First-principles data

In experiments on LiNbO3 (R3c), the volume is 10.61 Å³/atom (293 K, diffraction). With rSCAN, we obtain for LiNbO3 [#99] a V/N of 13 Å^3/atom.
Experimentally, PdF2 (phase not stated) has a formation enthalpy of -112 kcal/mol (298 K). Calculations on PdF2 [#225] with DFT (PBEsol) yield an E_f of -0.8 eV/atom.
Calculations on AgCuCl6 [#148] (at 4.5 gigapascals) with SCAN+rVV10 yield a N(E) within ~0.2 eV of E_F of 0.824 states/eV per atom.
With MACE-MPA-0 (machine-learned potential), we obtain for LaIn2BiSe4 [#10] (-2.4% (010) biaxial strain) a strain energy per atom of 7.020 meV atom⁻¹ and an average in-plane stress (tensile positive) of -1.537 GPa.
Calculations on Sr2Sc2O5 [P4/mmm] with DFT (PBEsol) (remark: doubtful) yield a harmonic mean of the directional hole effective masses of 1.133 m_0.
In experiments on MnSn2 (I4/mcm), the volume is 19.94 Å³/atom (157 K, diffraction). Calculations on MnSn2 [#140] with PET-OMat-S (machine-learned potential) yield a V/N of 19 Å^3/atom.
When HgS (α (trigonal)) is measured, the band gap is 2.0 eV. With HSE06 hybrid DFT, we obtain for HgS [#156] a calculated band gap of 0.4 eV.
Calculations on CaC2 [#2] with optB86b-vdW yield a harmonic mean of the directional hole effective masses of 2.190 m_0.